[HSEsol] Ba₂ZnSi₂O₇ (space group C2/c): V/N = 15 Å³ per atom; vs experimental value: volume 14.81 Å³/atom (293 K, diffraction)